Simulation summary

## Sr2CuPd3P4 (space group P-4m2)
AM05 results
remark: doubtful: it includes the strain energy of another functional's geometry
ΔHf: -0.76 eV per atom

## ordered Hg₀.₅Zn₀.₅S₀.₇₅Te₀.₂₅ (space group R3m), (112̄0) in-plane biaxial strain of +0.5%
SOGGA results
volume per atom: 24.0 Å³ per atom

## UPdAs2 (space group P4/nmm)
MS-B86bl results
near-Fermi-level density of states (DOS, window half-width ≈ 0.2 eV): 1.403 states/eV per atom
DOS spin polarization near EF: 78.47 %
highest spin magnetic moment among all atomic sites: 1.406 μ_B
experiment: ordered moment = 1.69 μB (for U, 8.7 K, neutron diffraction)

## Cu2BiSbS2Cl4 (space group Amm2)
r2SCAN+D3(BJ) results
volume per atom: 21.3 Å³ per atom

## Pd₃Al₅ (space group Pmmm)
hybrid DFT (HSE06) results
remark: doubtful: it includes the strain energy of another functional's geometry
ΔHf: -0.73 eV per atom

## Ti₆ZnBi₂ (space group P6̄2m), using the Zr₆ZnBi₂ cell parameters
DFT (LDA) results
near-Fermi-level density of states (DOS, window half-width ≈ 0.2 eV): 0.960 states/eV per atom

## antiperovskite Yb3AlC (space group Pm-3m)
SevenNet-0 (machine-learned potential) results
remark: without LO-TO splitting
ω_max(Γ): 305 1/cm

## 2H delafossite CuCrO₂, (0001) in-plane biaxial strain of -0.75%
MACE-MPA-0 (machine-learned potential) results
volume per atom: 11.4 Å³ per atom
experiment: unstrained CuCrO2 (P63/mmc): volume = 10.92 Å³/atom (diffraction)

## W₂TiS₅Te (space group Cm), (001) in-plane biaxial strain of +0.5%
rev-vdW-DF2 results
strain-induced change in total energy: 0.333 meV/atom
average in-plane stress (tensile positive): 0.523 GPa

## SrMnCl4 (space group P2/m)
r2SCAN+rVV10 results
⟨dNN⟩ (Sr site, 6-fold coordination): 2.863 Å

## H₄SnNCl₃ (space group R3)
DFT (r2SCAN) results
calculated minimum direct band gap: 2.910 eV

## Cu₄Ag₂Al₉ (space group C2)
SCAN+rVV10 results
near-Fermi-level density of states (DOS, window half-width ≈ 0.4 eV): 0.299 states/eV per atom

## GeSi₅ (space group C222), (001) in-plane biaxial strain of +3%
evGW0@r2SCAN results
calculated electronic band gap: 0.62 eV

## TiAs₄ (space group Cmmm)
HSE06+D3(BJ) results
volume per atom: 18.4 Å³ per atom

## Fe₆InSb (space group P4/mmm), (001) in-plane biaxial strain of +2.4%
DFT-PBEsol results
lattice strain Δd/d0 of the (001) planes: -3.487 %

## MnFe₇ (space group Fm3̄m)
DFT-PBEsol results
remark: doubtful
ΔHf: 0.00 eV per atom

## Fe4Co4PtNi (space group Amm2)
PBEsol+SOC results
near-Fermi-level density of states (DOS, window half-width ≈ 0.2 eV): 1.081 states/eV per atom
highest spin magnetic moment among all atomic sites: 2.627 μ_B
magnitude of the largest atomic orbital magnetic moment: 0.078 μ_B

## Ba2CdSe2F2 (space group P-4m2), +2.4% shear strain between [100] and [001]
DFT-PBEsol results
electron effective mass m*: 0.29 m_e

## TiNi₄Zn₂Ge (space group P4/mmm)
hybrid DFT (HSE06) results
near-Fermi-level density of states (DOS, window half-width ≈ 0.2 eV): 0.330 states/eV per atom

## Bi2AlS4I (space group C2/m), -1% biaxial strain in the (001) plane
DFT-PBEsol results
median photon energy hν for optical transitions: 3.784 eV
strain-induced change in total energy: 1.380 meV/atom
average in-plane stress (tensile positive): -0.831 GPa

## Ba3Sn2O7 (space group Cmmm)
DFT (r2SCAN) results
electron effective mass m*: 0.32 m_e

## SrLa₂RuO₆ (space group R3̄)
SevenNet-l3i5 (machine-learned potential) results
remark: without LO-TO splitting
ω_max(Γ): 588 1/cm

## zinc-blende CdS (space group F4̄3m), +3% [110] uniaxial strain
DFT (LDA) results
electron effective mass m*: 0.10 m_e
experiment: unstrained CdS (P63mc): electron mass = 0.2 m_e (at Γ)

## Rh₄CoAl₅ (space group P4/mmm)
SevenNet-0 (machine-learned potential) results
elastic stiffness constant C44: 61.19 GPa
Poisson's ratio (Hill): 0.384
polycrystalline longitudinal sound velocity: 5.734 km s⁻¹
transverse elastic wave velocity in the polycrystal: 2.485 km s⁻¹
ΘD (elastic): 353.7 K